Computed values

Mg3CdH6F2 in Amm2 was studied in PBE+D3(BJ) (remark: doubtful: it includes the strain energy of another functional's geometry), where its energy relative to the composition-weighted average of Mg$_3$CdF$_8$ and Mg$_3$CdH$_8$ in their Cmmm forms equals -16.06 meV/atom.
A sheet of Sb4SSe2Te3 in Cm (1 layer) was studied in PET-MAD-S 1.6+D3(BJ) (machine-learned potential), where its formation energy per atom equals -0.2 eV/atom.
The (010) surface of SnGeO4 in Pmn21 (9.3 Å film) was studied in PBE+D3(BJ) (remark: doubtful: it includes the strain energy of another functional's geometry), where its surface energy per unit area equals 1.3 J m-2.
Within DFT-PBE, a neutral vacant Au site (Va$_\text{Au}$) in L12 PtAu$_3$ (32-atom supercell, Pt-rich conditions) (remark: doubtful: it includes the strain energy of another functional's geometry) is found to have a defect formation enthalpy ΔH$_f$ of 1.3 eV.
Within DFT-PBE, 3R-niobium disulfide (remark: doubtful: it includes the strain energy of another functional's geometry) is found to have a formation energy per atom of -1.1 eV/atom. As measured, NbS2 (phase not stated) has a formation enthalpy of -356 kJ/mol (298.15 K).
A (001)-oriented surface of HfSe$_2$ (hafnium diselenide) in P2$_1$/c (12.9 Å thick layer) was studied in DFT-PBEsol, where its surface energy per unit area equals 0.7 J m-2.
Within PET-MAD-S 1.6 (machine-learned potential), a (10$\bar{1}$0)-oriented surface of TaW$_2$ in P$\bar{3}$m1 (7.9 Å thick layer) is found to have a surface energy per unit area of 3.6 J m-2.
Within hybrid DFT (HSE06), a (010)-oriented surface of Li$_2$AgCl$_3$ in Immm (7.9 Å thick layer) is found to have an IP of 6.8 eV.
Within DFT (r2SCAN), a (100)-oriented surface of In$_2$GaP$_3$ in I$\bar{4}$m2 (8.1 Å thick layer) (remark: doubtful: it includes the strain energy of another functional's geometry) is found to have a surface energy per unit area of 0.7 J m-2.
Within DFT-PBEsol, a (010)-oriented surface of NbWMo$_2$ in Cmmm (9.0 Å thick layer) is found to have a density of states within about 0.2 eV of the Fermi energy of 0.762 states/eV per atom.
Within DFT-PBEsol, HfSnSiGeO$_8$ in Cmm2 is found to have a volume per atom of 10 Å³ per atom.
Within MACE-MPA-0 (machine-learned potential), the neutral O interstitial (O$_\text{i}$) in In$_5$AlN$_6$ in P3m1 (36 atoms per supercell, pure elements as reference) is found to have a defect formation enthalpy ΔH$_f$ of -1.0 eV.
Within DFT-PBEsol, ordered Cd$_{0.5}$Zn$_{0.5}$Te in P3m1 ((0001) biaxial strain, ε$_∥$ = +1.5%) is found to have an a-axis length of 4.476 Å and a unit-cell parameter c of 7.271 Å.
Within PBEsol+D3, a (11$\bar{2}$0)-oriented surface of In$_2$AlPAs$_2$ in P3m1 (4.2 Å thick layer) is found to have a conduction band minimum below the vacuum level of 3.5 eV.
Within DFT-PBEsol, a (010)-oriented surface of PtNiGeSi in Pmc2$_1$ (11.8 Å thick layer) is found to have a density of states within about 0.2 eV of the Fermi energy of 0.483 states/eV per atom.
Within hybrid DFT (HSE06), a (0001)-oriented surface of α-quartz germanium dioxide in P3$_1$21 (5.7 Å thick layer) is found to have a calculated band gap of 3.5 eV. As measured, bulk GeO2 (hexagonal, quartz type, P3121) has a band gap of 6.6 eV.
The (110) surface of zinc-blende GaSb in F-43m (12.8 Å film) was studied in DFT (LDA), where its surface energy per unit area equals 0.7 J m-2.
A (11$\bar{2}$0)-oriented surface of Cu$_2$ZrWO$_6$ in R$\bar{3}$ (10.4 Å thick layer) was studied in DFT-PBEsol, where its IP equals 5.7 eV.
A (001)-oriented surface of Fe$_2$CoNi in Cmcm (6.2 Å thick layer) was studied in EAM (force field), where its surface energy per unit area equals 1.7 J m-2.
SnO$_2$ (tin dioxide) in I4/m was studied in DFT (r2SCAN), where its calculated band gap equals 2.2 eV. Measurements on SnO2 (rutile, P42/mnm) find a band gap of 3.8 eV (powder, UV-vis-NIR diffuse reflectance).
Within RPBE, NaAlSi in P4/nmm is found to have a calculated band gap of 0.0 eV. In experiments on it, the band gap is 0 eV (a metal, no gap).
Within HSE06@PBE, HfZrO4 in P-4m2 (under -0.75% of biaxial strain in the (001) plane) is found to have a calculated widest DOS gap near the Fermi level E$_F$ of 6.353 eV and a calculated highest occupied to lowest unoccupied eigenvalue gap of 6.353 eV.
The neutral H interstitial (H$_\text{i}$) in cubic tungsten trioxide (32-atom supercell, O-rich conditions) was studied in DFT-PBEsol (remark: doubtful: it includes the strain energy of another functional's geometry), where its defect formation enthalpy ΔH$_f$ equals 2.4 eV.
P on the O site (P$_\text{O}$) in calcite-type chromium borate (1-in-24 replacement) was studied in hybrid DFT (HSE06), where its calculated widest DOS gap near the Fermi level E$_F$ equals 2.499 eV, its calculated highest occupied to lowest unoccupied eigenvalue gap equals 2.499 eV, its M$_{tot}$ per cell equals 23 μB and its largest local spin magnetic moment μ$_{spin}$ equals 2.948 μB.